Formula  Space group  Case  Theory  Remark  Result  experiment
pyrite PdSe2  -  Cu dopant on a Pd site (Cu_Pd), on 1 of 8 sublattice sites  vdW-DF-cx  -  density of states within about 0.4 eV of the Fermi level 0.563 states/eV per atom  -
rock-salt MgSe  Fm-3m  (001) surface, 10.9 Å film  PBEsol  -  surface energy 0.40 J/m²  -
orthorhombic ordered PdSi0.5Ge0.5  Pmc21  -  PET-OMAD-S (machine-learned potential)  -  bulk modulus 147 GPa  -
hexagonal Fe3Pt3Sb2As  P-6  -  PBE  doubtful: the cell and its end members may not have kept one structure  energy of mixing from FePtAs and FePtSb in the P-62m structure 2.177 meV/atom  -
AuAl  -  (100) film, about 13 Å thick, with Sn for the outermost Al  PBEsol  doubtful  density of states within about 0.2 eV of the Fermi level 0.367 states/eV per atom  -
Pd3Bi2S2  R-3m  neutral Bi-on-Pd antisite, 28-atom cell  PBEsol  -  density of states within about 0.4 eV of the Fermi level 0.450 states/eV per atom  -
trigonal SrGe2  -  La dopant on a Sr site (La_Sr), on 1 of 9 sublattice sites  PBE  -  calculated gap between filled and empty levels 0.000 eV  -
trigonal Pd6GeSi2  P31m  -  r2SCAN  -  lattice constant a 6.546 Å; lattice constant c 3.519 Å  -
monoclinic ordered Hf0.5Zr0.5AsBr  P2/m  2D sheet, 2-layer  PBE+D3(BJ)  -  density of states within about 0.2 eV of the Fermi level 0.243 states/eV per atom  -
cubic PtHg4  Im-3m  neutral Hg vacancy (V_Hg), 25-atom simulation cell  PBE  -  mean outward shift of the defect site's first shell of neighbours 0.057 Å; largest shift of a host atom 0.261 Å  -
tetragonal NbP  I41md  (110) face, film 8.3 angstroms in thickness  rev-vdW-DF2  doubtful: it includes the strain energy of another functional's geometry  surface energy 2.45 J/m²  -
tetragonal Hf2AgCd  P4mm  neutral Ag-on-Hf antisite (Ag_Hf) (next to 4 Ag and 8 Hf), -1.5% biaxial (001) strain, 32-atom supercell, elemental reference states  vdW-DF-C09  doubtful: it includes the strain energy of another functional's geometry  formation energy 0.95 eV  -
orthorhombic W2MoSi6  C222  -  PBE  doubtful  shear modulus (Hill average) 148.7 GPa; Young's modulus (Hill average) 362.9 GPa; Poisson's ratio (Hill average) 0.220; longitudinal speed of sound in a polycrystal 6.957 km/s; transverse speed of sound in a polycrystal 4.168 km/s; elastic Debye temperature 574.9 K  -
tetragonal Ta3B2  P4/mbm  neutral B vacancy (V_B), 30-atom simulation cell, B-rich chemical potentials  LDA  doubtful: it includes the strain energy of another functional's geometry  formation energy 3.52 eV  -
monoclinic ordered Hf0.5Ti0.5O2  Pc  -  PBE  -  mean distance from Ti to its 7 nearest neighbours 2.138 Å  -
trigonal ScAl2N3  P3m1  neutral Sc vacancy (V_Sc), 24-atom host supercell, chemical potentials taken from the elemental phases  PBE  doubtful: it includes the strain energy of another functional's geometry  formation energy 8.76 eV  -
tetragonal CoSi2  I4/mmm  Ni dopant on a Si site (Ni_Si), -0.8% biaxial strain in the (001) plane, 1/16 doping  PBE  doubtful: it includes the strain energy of another functional's geometry  substitution energy 0.82 eV  -
CuPt-type In0.5Ga0.5As  -  (11-20) face, film 4.2 angstroms in thickness  PET-OMat-S+D3(BJ) (machine-learned potential)  -  surface energy 0.59 J/m²  -
1T-SnS2  -  2D sheet, 1-layer slab  r²SCAN+rVV10  -  calculated band gap 1.88 eV  SnS2 (P-3m1): band gap 2.27 eV (monolayer)
InGaS3  R3c  -  r2SCAN  -  formation energy -0.69 eV per atom  -
trigonal WVS2Se2  P3m1  -  vdW-DF-C09  doubtful: it includes the strain energy of another functional's geometry  formation energy -0.94 eV per atom  -
hexagonal-diamond Ge  P63/mmc  (10-11) face, H-terminated 7.7 Å slab  PBE  -  electron affinity 3.34 eV  -
monoclinic ordered NbSnS2.5Se1.5  Cm  -  r²SCAN+rVV10  doubtful: the average over energy may be far from the value at the Fermi level itself, and can even change the other way  density of states within about 0.4 eV of the Fermi level 0.342 states/eV per atom  -
TiS  -  (10-10) film, about 8 Å thick  PBE  -  density of states within about 0.2 eV of the Fermi level 1.213 states/eV per atom  -
Mn2AlB2 MAB phase  -  (100) face, film 4.3 angstroms in thickness  PBEsol  -  calculated band gap 0.00 eV  bulk Mn2AlB2 (Cmmm): band gap 0 eV (metallic, no gap)
Sn4Pb3GeSe8  -  sheet  PET-MAD-S 1.6 (machine-learned potential)  -  formation energy -0.41 eV per atom  -
cubic TiCo2Hg  Fm-3m  (110) face, film 6.4 angstroms in thickness  PET-OMat-S (machine-learned potential)  -  surface energy 1.45 J/m²  -
InCu3O2  P2  -  PBEsol  -  lowest optical phonon at the zone centre (negative if imaginary) -51.21 cm⁻¹  -
cubic S  Pm-3m  -  PBE  -  lattice constant a 2.584 Å; density 3.086 g/cm³; mean distance to the nearest neighbour 2.584 Å; mean distance from S to its 6 nearest neighbours 2.584 Å  S (S8 molecular solid, Fddd): density 2.07 g/cm³ (298 K)
orthorhombic Ca2AuN  Cmcm  -  PET-OMAD-S (machine-learned potential)  -  volume 19.1 Å³ per atom  volume 19.89 Å³/atom (diffraction)
orthorhombic NiGe  Pnma  (100) surface, 10.6 Å film  PBE  -  work function 4.66 eV  -
tetragonal ordered Ba2ScTa0.5Nb0.5O6  I4/mmm  -  LDA  -  density 6.838 g/cm³; mean distance to the nearest neighbour 2.142 Å; lattice constant a 5.728 Å; lattice constant c 16.36 Å; mean distance from Ta to its 6 nearest neighbours 1.993 Å; mean distance from Nb to its 6 nearest neighbours 1.990 Å  -